DFT results

According to mBJ, HfY2SiO7 [Cm, #8] has a theoretical energy band gap of 6.84 eV. At the HSE06@PBE level, ordered In0.5Al0.5N [P3m1, #156] (under biaxial strain of +1.5% in the (0001) plane) shows a theoretical energy band gap of 1.76 eV. Experiment gives In0.5Al0.5N (alloy, wurtzite, P63mc) an optical gap of 2.56 eV (film, sputtered on sapphire, degenerate n-type 10^20-10^21 cm-3, Burstein-Moss shifted). At the DFT (LDA) level, SnZn2Te3 [P3m1, #156] shows a theoretical energy band gap of 0.22 eV. According to DFT (PBEsol), Cu [Fm-3m] (-0.8% uniaxial strain along [110]) has a theoretical energy band gap of 0.00 eV. As measured, unstrained Cu (Fm-3m) has a band gap of 0 eV (a metal, no gap). According to PW91, ZnTe [F-43m] (-0.5% biaxial strain in the (001) plane) has a theoretical energy band gap of 1.04 eV. In the lab, unstrained ZnTe (zinc blende, F-43m) shows a band gap of 2.25 eV. According to HSE06@PBE, ordered In0.5Al1.5O3 [Cm, #8] has a theoretical energy band gap of 4.22 eV. According to DFT (PBE), B2 AlRu (under biaxial strain of -1% in the (111) plane) has a theoretical energy band gap of 0.00 eV. In experiments on unstrained AlRu (Pm-3m), the band gap is 0 eV (metallic, no gap). At the rSCAN level, ordered WSe1.5Te0.5 [P3m1, #156] (6% unlike-species pairs, P3m1 ordering) shows a theoretical energy band gap of 0.96 eV.